We ran LAK on gallium replacing copper (Ga_Cu) in CuO (P63mc, hexagonal) (25% Ga) (remark: doubtful) and found that its density of states within about 0.4 eV of the Fermi level is 0.624 states/eV per atom. We ran MACE-MPA-0 (machine-learned potential) on Na3Cl2Br (P-6m2, hexagonal) and found that its shear modulus (Hill average) is 7.72 GPa, its Young's modulus (Hill average) is 20.55 GPa, its elastic constant C11 is 35.71 GPa, its elastic constant C12 is 13.86 GPa, its elastic constant C13 is 6.93 GPa and its elastic constant C33 is 57.43 GPa. When Fe0.75Pt0.25 (alloy, Fm-3m) is measured, the saturation moment per atom is 2.02 μB (experiment). We ran DFT (PBE) on L12 Fe3Pt and found that its net moment is 2.05 μB/atom. When the (001) surface of NiCr2Te4 (C2/m) (11.9 Å film) is calculated with WC (remark: doubtful: it includes the strain energy of another functional's geometry), the surface energy is 1.04 J/m2. When a neutral vacancy on the niobium sublattice (V_Nb) in Ti2NbN3 (Immm, orthorhombic) (30-atom cell, from the pure elements) is calculated with PET-MAD-S 1.6 (machine-learned potential), the defect formation energy is 1.15 eV. We ran r²SCAN+D3(BJ) on Cl substituting for S in TiSSe (P-3m1) (1 in 8) (remark: doubtful) and found that its density of states within about 0.4 eV of the Fermi level is 0.422 states/eV per atom. We ran PET-OMat-S+D3(BJ) (machine-learned potential) on a sheet of CdHgCl4 (C2/m) (1 layer) and found that its energy of formation is -1.03 eV/atom. We ran SevenNet-l3i5+D3(BJ) (machine-learned potential) on nickel replacing lithium (Ni_Li) in LiBiCl6 (R-3, rhombohedral) (1 in 4) and found that its substitution energy is 1.84 eV. As measured, WS2 (single layer, P63/mmc) has a hole mass of 0.4 m_e (monolayer, film, 110 K, ARPES). We ran r²SCAN+D3(BJ) on 3R-WS2 and found that its hole mass (harmonic mean over directions) is 0.641 m_e. As measured, undoped SnO2 (rutile, P42/mnm) has a band gap of 3.5 eV. When a neutral vacancy on the oxygen sublattice (V_O) in cassiterite (SnO2) (24-atom cell) is calculated with HSE03, the theoretical widest gap near the Fermi level is 1.680 eV and the theoretical gap between filled and empty levels is 1.680 eV. Experiment gives the (111) surface of Al (Fm-3m) a work function of 4.24 eV ((111) face, clean surface). We ran DFT-LDA on a (111)-oriented surface of Al (9.3 Å film) and found that its work function is 4.19 eV. We ran MACE-MPA-0 (machine-learned potential) on the (110) surface of B2 CoGa (Pm-3m) (10.2 Å film) and found that its surface energy is 1.49 J/m2. We ran r²SCAN+D3(BJ) on Bi2Sb2Se3Te2S (Pm, monoclinic) (remark: doubtful: it includes the strain energy of another functional's geometry) and found that its energy of formation is -0.31 eV/atom. When a neutral vacancy on the copper sublattice (V_Cu) in rhombohedral CuScO2 (28-atom cell) is calculated with DFT (PBE), the mean outward shift of the defect site's first shell of neighbours is 0.059 Å and the largest shift of a host atom is 0.094 Å. When platinum replacing silver (Pt_Ag) in NiAg (R-3m, rhombohedral) (1 in 16) is calculated with DFT (PBE), the lattice constant a is 2.746 Å, the lattice constant c is 13.14 Å, the mean distance from the doped site to its 12 nearest neighbours is 2.695 Å and the change in volume per atom is -0.117 %. We ran PET-OMat-S (machine-learned potential) on In5AlAs6 (Pmm2, orthorhombic) and found that its bulk modulus is 51 GPa.